Benchmark for C4H9N3O6 (P1)

### Volume
| source | value | notes |
|---|---|---|
| experiment | 9.49 Å³/atom | 293 K, diffraction |
| r2SCAN+rVV10 | 9 Å³/atom | calculated |